PdGa2Br8 (C2/m): calculated and measured properties

### Volume
| source | value | notes |
|---|---|---|
| r²SCAN+rVV10 | 30.98 Å³/atom | calculated |
| lab | 33.46 Å³/atom | diffraction |